formula & space group & case & theory & remark & result & experimental value \\
\hline
Cr5Ge3 & I4/mcm & - & MACE-MPA-0 (a learned potential that was trained on PBE), at its own relaxed structure and not DFT's & - & volume per atom 13.0 Å3/atom & - \\
bromargyrite (AgBr) & - & - & GGA-PBE & - & computed band-gap energy 0.69 eV & band gap 2.7 eV (indirect) \\
orthorhombic MnEuO$_{3}$ & - & - & rev-vdW-DF2 & - & unit cell dimension a 5.401 Å; b lattice parameter 7.621 Å; unit cell dimension c 5.393 Å & a = 5.866, b = 7.448, c = 5.34 Å (diffraction, on the paper's own axes) \\
rutile-type MnF$_{2}$ & - & - & rVV10 & - & E$_{f}$ -2.44 eV atom⁻¹ & formation enthalpy -803 kJ/mol (298 K) \\
B2 AuCs & - & - & r²SCAN & - & E$_{f}$ -0.36 eV atom⁻¹ & - \\
coloradoite (HgTe) & - & - & vdW-DF-cx & - & ω$_{TO}$(Γ) 107 cm⁻¹ & zone-centre TO phonon 116 cm⁻¹ (zincblende, 300 K) \\
CsNO3 & P31 & - & MS2 & - & volume per atom 17.9 Å3/atom & volume 17.70 Å³/atom (diffraction) \\
ε-SnCu$_{3}$ & Cmcm & - & MACE-MPA-0 (a learned potential that was trained on PBE), at its own relaxed structure and not DFT's & - & volume per atom 14.4 Å3/atom & volume 14.29 Å³/atom (293 K, diffraction) \\
Heusler SnMnRh$_{2}$ & Fm-3m & - & GGA-PBEsol & - & spin contribution to the Mn magnetic moment 3.63 μB & - \\
rock-salt SrS & Fm-3m & on the r2SCAN+rVV10 structure & G₀W₀@r2SCAN, plus r2SCAN's shift by spin-orbit coupling & - & computed band-gap energy 4.35 eV & band gap 4.1 eV \\
wurtz-kesterite SnZnLi$_{2}$Se$_{4}$ & - & - & HSE & - & E$_{f}$ -0.94 eV atom⁻¹ & - \\
CdCl2-type NiI$_{2}$ & R-3m & - & revPBE+D3 & D3 may have made this false & spin contribution to the Ni magnetic moment 1.21 μB & ordered moment 1.6 μB (for Ni, at 4.2 K) \\
ErAu & Pm-3m & - & MS2 & - & E$_{f}$ -0.86 eV atom⁻¹ & - \\
orthorhombic YFeO3 & Pnma & - & r2SCAN+rVV10 & the highest of several in any direction; with HSE06's ε∞ & zone-center LO phonon frequency 696 cm⁻¹ & - \\
monoclinic TaCl$_{4}$ & C2/m & - & HSE06+D3 & - & unit cell dimension a 11.702 Å; b lattice parameter 6.722 Å; unit cell dimension c 8.111 Å; lattice parameter β 131.69 deg & a = 11.898, b = 6.775, c = 8.145 Å (diffraction cell quoted from ICSD 402406, on the paper's own axes) \\
beta-CrK$_{2}$O$_{4}$ & - & - & GGA-PBE & the highest of several in any direction & zone-center LO phonon frequency 956 cm⁻¹ & - \\
corundum-type Nb$_{2}$Co$_{4}$O$_{9}$ & - & - & B3LYP & - & computed smallest direct band-gap energy E$_{g}$,dir 3.52 eV & - \\
monoclinic Pb$_{3}$BiP$_{3}$O$_{12}$ & Cc & - & BEEF-vdW & - & unit cell dimension a 10.626 Å; b lattice parameter 15.005 Å; unit cell dimension c 9.186 Å; lattice parameter β 125.25 deg & - \\
monoclinic SnCdNa$_{2}$S$_{4}$ & C2 & - & B3LYP & - & computed band-gap energy 3.19 eV & - \\
CsCl-type AlRu & - & - & r2SCANh & - & unit cell dimension a 2.972 Å & a = 2.992 Å (diffraction) \\
tetragonal Cu$_{2}$CeSi$_{2}$ & I4/mmm & - & revPBE & - & volume per atom 16.7 Å3/atom & volume 16.59 Å³/atom (198 K, diffraction) \\
tetragonal V$_{5}$Ge$_{3}$ & I4/mcm & - & LAK & - & unit cell dimension a 9.779 Å; unit cell dimension c 4.908 Å & a = 9.566, c = 4.841 Å (polycrystal, powder X-ray diffraction) \\
dolomite CaMgC$_{2}$O$_{6}$ & R-3 & - & r2SCAN0 & - & computed smallest direct band-gap energy E$_{g}$,dir 9.03 eV & - \\
3C-SiC & - & - & HSE & - & T$_{Debye}$ 1189 K & Debye temperature 1200 K (3C, 300 K) \\